DFT results

A15 Ta3Sn by GGA-PBEsol → volume per atom 18.2 Å^3/atom [experiment: volume = 18.36 Å³/atom (diffraction)]
monoclinic SrMg2Sb2 [C2/m, No. 12] by AM05 → volume per atom 30.1 Å^3/atom [experiment: SrMg2Sb2 (P-3m1): volume = 29.96 Å³/atom (diffraction)]
Ca3NSb [Pm-3m] by GGA-PBEsol → volume per atom 22.1 Å^3/atom [experiment: volume = 22.87 Å³/atom (diffraction)]
cubic diamond (carbon), (001) plane strained biaxially by +2% by PET-OMAD-S+D3(BJ) (machine-learned potential) → volume per atom 5.8 Å^3/atom [experiment: unstrained C (Fd-3m): volume = 5.67 Å³/atom (323 K, diffraction)]
SnGeO4 [I-4m2], -3% biaxial strain in the (100) plane by PET-OMAD-S+D3(BJ) (machine-learned potential) → volume per atom 11.5 Å^3/atom
Mg2Si [Fm-3m], -0.8% biaxial strain in the (001) plane by r2SCAN+D3(BJ) → volume per atom 20.6 Å^3/atom [experiment: unstrained Mg2Si (Fm-3m): volume = 21.22 Å³/atom (diffraction)]
cubic TiCu2Pt [Fm-3m, No. 225] by DFT-LDA → volume per atom 12.9 Å^3/atom
L10 AuCu [P4/mmm] by PET-OMat-S (machine-learned potential) → volume per atom 14.9 Å^3/atom [experiment: volume = 14.39 Å³/atom (diffraction)]
antiperovskite MgCNi3 by PET-OMat-S (machine-learned potential) → volume per atom 11.1 Å^3/atom
phi-AgIn2 [I4/mcm] by SevenNet-0 (machine-learned potential) → volume per atom 23.6 Å^3/atom [experiment: volume = 22.17 Å³/atom (diffraction)]
white tin (tin), (001) plane strained biaxially by -1.6% by GFN1-xTB (tight binding) → volume per atom 21.6 Å^3/atom [experiment: unstrained Sn (I41/amd): volume = 27.05 Å³/atom (diffraction)]
tetragonal HfSiS [P4/nmm, No. 129] by DFT-LDA → volume per atom 15.9 Å^3/atom [experiment: volume = 16.52 Å³/atom (diffraction)]